{"formula": "Ga2AlBP4", "sg": "R3m", "case": "-1.5% biaxial strain in the (11-20) plane", "xc": "DFT-r2SCAN", "remark": "doubtful", "static k value": 11}
{"formula": "Cs2I4Se", "sg": "No. 139", "case": "under biaxial strain of +1.2% in the (001) plane", "xc": "optB88-vdW", "lowest zone-centre optic mode frequency (negative when imaginary) [cm^-1]": 10.80}
{"formula": "Mg2YAg3", "sg": "P4/mmm", "xc": "DFT-r2SCAN", "average DOS within approximately ±0.2 eV of the Fermi level [states/eV per atom]": 0.458, "unscreened plasma energy averaged over polarisation directions [eV]": 6.301, "basal-plane Drude plasma energy ħω_p [eV]": 6.544, "ħω_p,c [eV]": 5.784, "direction-averaged resistivity scaling figure of merit (ρ_0λ) [10⁻¹⁶ Ω m²]": 11.11, "ab-plane ρ × λ [10⁻¹⁶ Ω m²]": 10.48}
{"formula": "CoFe4Sn", "sg": "No. 123", "xc": "DFT-PBEsol", "net magnetic moment μ [μB per atom]": 1.7}
{"formula": "Ba2S4Sn", "sg": "No. 40", "xc": "PBEsol+D3", "remark": "doubtful: it includes the strain energy of another functional's geometry", "formation energy from the elements [eV per atom]": -1.5}
{"formula": "AlMgYZn", "sg": "No. 216", "case": "under 1.5 GPa pressure", "xc": "DFT-PBEsol", "lattice constant a [Å]": 6.776, "theoretical density [g/cm3]": 4.388, "average nearest-neighbor distance [Å]": 2.934, "mean Y-site bond distance (CN = 8) [Å]": 2.934}
{"formula": "AgCaClSe", "sg": "No. 166", "xc": "r2SCAN+D3(BJ)", "remark": "without LO-TO splitting", "highest Γ-point phonon frequency [cm^-1]": 260}
{"formula": "AlCLi", "sg": "No. 216", "xc": "TM", "formation energy from the elements [eV per atom]": -0.1}
{"formula": "Ba3MgO", "sg": "No. 221", "case": "under biaxial strain of -1% in the (001) plane", "xc": "SOGGA", "remark": "without LO-TO splitting", "highest Γ-point phonon frequency [cm^-1]": 145}
{"formula": "In4AlBi3Sb2", "sg": "C2", "xc": "DFT-HSE06", "remark": "doubtful: it includes the strain energy of another functional's geometry", "formation energy from the elements [eV per atom]": -0.1}
{"formula": "MgO2", "sg": "Pa-3", "case": "+3% uniaxial strain along [001], other dimensions held", "xc": "MN15-L", "calculated minimum direct band gap [eV]": 5.535, "measured": "MgO2 (Pa-3): optical gap 4.41 eV (nanostructure, UV-Vis absorption)"}
{"formula": "Cu4Hg2SiGeS8", "sg": "Pm", "case": "+1% uniaxial strain along [100], other dimensions held", "xc": "DFT-r2SCAN", "lowest zone-centre optic mode frequency (negative when imaginary) [cm^-1]": 33.60}
{"formula": "As5GaIn6P2", "sg": "No. 160", "xc": "PET-OMAD-S (machine-learned potential)", "B_0 [GPa]": 57}
{"formula": "Mo2W", "sg": "No. 129", "xc": "DFT-r2SCAN", "cell volume per atom [A^3/atom]": 16}
{"formula": "Ag2CdGeSe3Te", "sg": "Cm", "case": "+1.6% biaxial strain in the (010) plane", "xc": "DFT-HSE06", "calculated band gap [eV]": 0.6}
{"formula": "In2LaN4Sc", "sg": "No. 12", "xc": "DD-r2SCANH", "calculated minimum direct band gap [eV]": 2.886}